First-principles data

r2SCAN+U run on Mn2FeGaO6 [#146] finished: ρ_calc = 5.48 g/cm3, formation energy ΔEcp relative to the most competing phases = 58 meV/atom
GGA-PBE run on Ti9S10 [#187] finished: maximum local moment m_max = 0.37 μB, spontaneous magnetization = 0.05 T, magnitude of the spin polarisation of the Fermi-level density of states = 45 %, E(lowest non-FM order) − E(FM) = 0.0 meV per magnetic atom
r2SCAN+U run on CsMnCl4 [#148] finished: net magnetic moment μ = 0.7 μB per atom
r²SCAN run on ZrCuB [#47] finished: V/N = 13 Å³/atom
r²SCAN run on ThCm2O5 [R-3m] finished: ρ_calc = 11.23 g/cm3, formation energy ΔEcp relative to the most competing phases = 20 meV/atom, cohesion energy = 7.20 eV/atom
r²SCAN run on CuVSe2 [I-42d] finished: V/N = 22 Å³/atom
r²SCAN run on NaAlSiO4 [#29] finished: high-frequency dielectric constant ε∞ (r2SCAN) = 2.32
r²SCAN run on EuGeSi [#109] finished: ΔEf = -0.6 eV/atom
r2SCAN+D4 with independent particles and HSE06's gap, where absorption reaches 1 per μm run on 2H-WS2 [#194], gap: HSE06, wavelength: 589, thickness: 500 (remark: by direct transitions alone, 0.64 eV above the indirect gap) finished: absorption onset (α = 1 μm⁻¹) = 2.24 eV
r2SCAN+rVV10 run on Rb2Pt4Pb3 [#69] finished: V/N = 35 Å³/atom
r2SCAN+rVV10 run on thiospinel MnSc2S4 finished: average voltage vs. Li down to 0.05 V = 0.62 V, specific capacity for lithium down to 0.05 V = 785 mAh/g, volume change on Li uptake down to 0.05 V = 66 %
r²SCAN run on elpasolite Rb2NaFeF6 finished: V/N = 15 Å³/atom; vs observed: volume 15.15 Å³/atom (293 K, diffraction)
r2SCAN+rVV10 run on vacancy-ordered double perovskite Cs2TcCl6 finished: ΔEf = -1.8 eV/atom
vdW-DF3-opt2 run on gamma-InSe finished: calculated VBM–CBM gap = 0.1 eV; vs observed: band gap 1.32 eV (rhombohedral, indirect)
r2SCAN+rVV10 run on Tl2PtS2 [#157] finished: ΔEf = -0.4 eV/atom
r²SCAN run on Y2Pt3Si [P21/c], no spin finished: calculated VBM–CBM gap = 0.0 eV
r2SCAN+U run on Sr2TiReO6 [#123] finished: ρ_calc = 6.86 g/cm3, formation energy ΔEcp relative to the most competing phases = 19 meV/atom
GGA-PBE run on CaSeO4 [#88] finished: ρ_calc = 3.92 g/cm3, formation energy ΔEcp relative to the most competing phases = 20 meV/atom, cohesion energy = 4.46 eV/atom; vs observed: density 3.93 g/cm³ (tetragonal)
r²SCAN run on ScOs3B4 [#176] finished: maximum local moment m_max = 0.27 μB, spontaneous magnetization = 0.00 T, magnitude of the spin polarisation of the Fermi-level density of states = 0.0 %, E(lowest non-FM order) − E(FM) = -8 meV per magnetic atom
r2SCAN+rVV10 run on CrVI6 [#43] finished: calculated smallest direct band-gap energy Eg,dir = 0.37 eV
r²SCAN run on Lu2AgCuSe4 [#10] finished: calculated VBM–CBM gap = 1.3 eV
r2SCAN+U run on K2SnF6 [#225] finished: net magnetic moment μ = 0.0 μB per atom
HSE run on RaThBr6 [#148] finished: calculated smallest direct band-gap energy Eg,dir = 5.02 eV
r²SCAN run on HgCdSe2 [#115] finished: net magnetic moment μ = 0.0 μB per atom